Compound  Symmetry  System  Theory  Result  expt.
orthorhombic Ti₅VFe₆  Immm  -  v2-sregTM  electronic density of states near the Fermi level (within about 0.4 eV) 0.755 states/eV per atom; maximum local spin moment 0.023 μ_B  -
Ni2Se3S  C2/m  C2/m order with 29% unlike pairs  r²SCAN+D3(BJ)  electronic density of states near the Fermi level (within about 0.4 eV) 0.445 states/eV per atom; ΔE relative to the C2/m ordered structure (42% unlike pairs) -1.587 meV per atom  -
Mo3TaSe4Te4  Pm  -  DFT-HSE06  electronic density of states near the Fermi level (within about 0.4 eV) 0.290 states/eV per atom  -
cubic YGa₁₂  Fm3̄m  -  DFT-PBEsol  electronic density of states near the Fermi level (within about 0.4 eV) 0.212 states/eV per atom; modulus of rigidity (Hill average) 18.31 GPa; E_Hill 49.48 GPa; second-order elastic constant C11 64.33 GPa; second-order elastic constant C12 50.88 GPa; second-order elastic constant C44 34.83 GPa  -
AgNi8In3  R3m  +1% biaxial strain in the (10-10) plane  DFT-r2SCAN  electronic density of states near the Fermi level (within about 0.4 eV) 1.052 states/eV per atom; E(ε) − E(0) 1.492 meV per atom; average in-plane stress (tensile positive) 1.832 GPa  -
monoclinic Sr₂CaMgCu₄Sb₄  C2/m  under biaxial strain of +1% in the (001) plane  DFT-HSE06  electronic density of states near the Fermi level (within about 0.4 eV) 0.054 states/eV per atom  -
cubic MgZrRuRh  F4̄3m  -  r²SCAN+rVV10  electronic density of states near the Fermi level (within about 0.4 eV) 0.530 states/eV per atom  -
orthorhombic Sn₂Cd₆Se₆TeS  Imm2  -  DFT-r2SCAN  electronic density of states near the Fermi level (within about 0.4 eV) 0.132 states/eV per atom  -
rhombohedral Cr₂GaN  R3m  AFM stacking of FM (112̄0) layers  PBEsol+SOC  electronic density of states near the Fermi level (within about 0.4 eV) 0.827 states/eV per atom; maximum local spin moment 1.380 μ_B; largest single-atom μ_orb (magnitude) 0.009 μ_B; energy relative to the FM-initialized state -24.97 meV per Cr atom  Cr2GaN (P63/mmc): ordered moment 1.56 μB (for Cr, 6 K, neutron powder diffraction)
rhombohedral SrCa₃Hf₄Sb₈  R3̄m  -  SG4  electronic density of states near the Fermi level (within about 0.4 eV) 0.265 states/eV per atom  -
monoclinic TiAlMo₁₂  P2/m  external pressure of 6 GPa  DFT-r2SCAN  electronic density of states near the Fermi level (within about 0.4 eV) 0.584 states/eV per atom  -
triclinic C₁₄H₈CuP₆O₂  P1̄  external pressure of 3 GPa  DFT-r2SCAN  electronic density of states near the Fermi level (within about 0.4 eV) 0.090 states/eV per atom  -
orthorhombic MgCu₂ZnO₄  Pmm2  100% unlike-species pairs, Pmm2 ordering  DFT-PBEsol  electronic density of states near the Fermi level (within about 0.4 eV) 0.317 states/eV per atom  -
rhombohedral DyPo  R3̄m  ε_biax = +2.4% in the (112̄0) plane, all other strains zero  DFT-PBEsol  electronic density of states near the Fermi level (within about 0.4 eV) 2.548 states/eV per atom; maximum local spin moment 4.420 μ_B; E(ε) − E(0) 11.15 meV per atom; average in-plane stress (tensile positive) 2.169 GPa  -
orthorhombic NbPdSi  Pnma  under biaxial strain of +2% in the (001) plane  mBEEF  electronic density of states near the Fermi level (within about 0.4 eV) 0.526 states/eV per atom  -
Ta2VPd9  P4/mmm  -  DFT-r2SCAN  electronic density of states near the Fermi level (within about 0.4 eV) 0.696 states/eV per atom; spin polarization near the Fermi level 45.75 %  -